crystal  symmetry  case  method  calculated energy gap [eV]  observed
nickel platinum silicide Ni₄Pt₂Si₃  Amm2  +1% strain applied along the [010] axis  PBE  0.00  -
h-BN  -  +2% uniaxial deformation along [112̄0], cell otherwise fixed  rev-vdW-DF2  3.40  unstrained BN (hexagonal, P63/mmc): band gap 5.9 eV
La2Zr2O7  Fd-3m  -2.4% uniaxial strain along [001], other dimensions held  HSE06@PBE  5.57  -
PtHfS₂Se₂  Pm  [010], [100] shear strain component = +4.5%  HSE06@PBE  0.81  -
SnGeSe4  P-3m1  -  vdW-DF-C09  0.00  -
cadmium sulfide CdS  P6₃mc  external pressure of 12 GPa  HSEsol  2.44  CdS (zincblende, F-43m) at ambient pressure: band gap 2.37 eV
cadmium magnesium sulfide CdMgS₂  R3m  -  HSE06@PBE  2.76  -
P₄O₃S₃  C2  -  HSE06@PBE  2.98  -
SnGeSi₂O₈  P321  P321 ordered phase, 100% dissimilar pairs  HSE06@PBE  4.74  -
Mg₃Al₃InSc₂O₁₂  Cm  biaxial ε∥ = +1.5%, (001) plane  PBEsol  3.46  -
Pb₈SeTe₇  C2/m  -0.8% strain applied along the [010] axis  PBE  0.71  -
Au2AgSn  P-6m2  -  BLYP  0.00  -
Sc2Al3B3N8  Pm  at 2 GPa  LDA  1.95  -
tungsten carbide W₃C  Pnma  -  LAK  0.00  -
lanthanum iron oxide LaFeO₃  Pnma  biaxial ε∥ = +2.25%, (010) plane  PBEsol  0.00  -
cubic ZrO₂  Fm3̄m  -  GW (G0W0@PBE)  4.82  band gap 5.8 eV (cubic fluorite, indirect)
NaLiTa2O6  Cmmm  -  r2SCAN  2.82  -
GeSi₁₁  P4̄m2  (001)-plane biaxial strain: +3.6%, cell clamped out of plane  LDA  0.22  -
Al₅Sb₄Bi  R3m  -  r²SCAN+rVV10  1.22  -
Na2Si2O5  P4/mmm  -0.5% biaxial strain in the (100) plane  r2SCAN  2.01  -
cesium rubidium tin fluoride CsRbSnF₆  P3m1  biaxial ε∥ = -1%, (101̄0) plane  PBEsol  5.43  -
tin lead oxide SnPbO₂  Cm  -  r²SCAN+rVV10  1.65  -
VSSe  -  nanosheet  rSCAN  0.00  -
CuPt-ordered AlInP₂  R3m  external pressure of 2 GPa  GW (G0W0@PBEsol)  1.92  Al0.5In0.5P (alloy, F-43m): smallest direct gap 2.69 eV (film, 5 K)